C8H8Cl2CoN2S2 (C2/c): theory against experiment

Volume. Calculations give 12.28 Å³/atom with r2SCAN+rVV10. Measurements give 12.97 Å³/atom (293 K, diffraction).